Calculated properties

[r2SCAN] ordered In₀.₆₂₅Al₀.₃₇₅N in C2/m, +1% biaxial strain in the (010) plane: lattice constant a = 11.06 Å, lattice constant b = 6.257 Å, lattice constant c = 5.486 Å, density = 7.112 g/cm³, mean distance to the nearest neighbour = 2.171 Å, shortest distance from N to its first shell of neighbours = 2.115 Å
[rev-vdW-DF2] MoTi₂Se₆ in C2/m, on the lattice of MoSn2Se6: density of states within about 0.2 eV of the Fermi level = 0.544 states/eV per atom, spin polarisation near the Fermi level = 62.12 %, largest spin moment on one atom = 1.597 μB
[PET-MAD-S 1.6 (machine-learned potential)] In₄AsN₃ in P4̄3m, +2.25% uniaxial strain along [111], other dimensions held (remark: without LO-TO splitting): top optical phonon = 466 cm⁻¹
[PBEsol] Li₂BiPO₆ in R3: mean electron mass = 0.53 electron masses
[rSCAN] SrAl₂HfO₆ in P4/mmm: calculated band gap = 2.6 eV
[r²SCAN+rVV10] TaWMo₂Se₈ in Cm, +2.25% uniaxial strain along [010], other dimensions held: energy relative to the unstrained cell = 5.550 meV/atom, uniaxial stress, positive in tension = 3.778 GPa
[GLLB-SC] Cs₂SrV₄O₁₂ in P4/mmm, -3% uniaxial strain along [001]: hole mass (harmonic mean over directions) = 3.423 m_e
[PW91] Au₂InAs in Pmn2₁: density of states within about 0.2 eV of the Fermi level = 0.351 states/eV per atom
[LAK] L12 PdNi3 in Pm-3m: net moment = 0.7 μB per atom [lab value: Ni0.75Pd0.25 (alloy, Fm-3m): saturation moment per atom 0.59 μB]
[r2SCAN] Ti2NiCu in P21/m: density of states within about 0.2 eV of the Fermi level = 0.667 states/eV per atom
[PBEsol] K4CdAs2 in R-3m, on the lattice of K4ZnAs2: mean distance to the nearest neighbour = 2.925 Å, mean distance from the Cd site to its 2 nearest neighbours = 2.455 Å
[PET-OMat-S (machine-learned potential)] K4Au6S5 in P31m: lowest optical phonon at the zone centre (negative if imaginary) = 21.81 cm⁻¹
[rigid-ion Morse (force field)] rock-salt ZnO in Fm-3m (remark: without LO-TO splitting): top optical phonon = 332 cm⁻¹ [lab value: ZnO (P63mc): highest zone-centre phonon 551.7 cm⁻¹ (single crystal, 10 K, inelastic neutron scattering)]
[GFN1-xTB (tight binding)] AgCuHgI4 in P222, -1% biaxial strain in the (001) plane: energy relative to the unstrained cell = 0.685 meV/atom, mean in-plane stress, positive in tension = -0.305 GPa
[r2SCAN] In6NP3Sb2 in P3m1, -0.8% uniaxial strain along [1-100]: mean transverse strain = 0.254 %
[r2SCAN] Cs₆MnFeO₅ in Cm: largest spin moment on one atom = 4.250 μB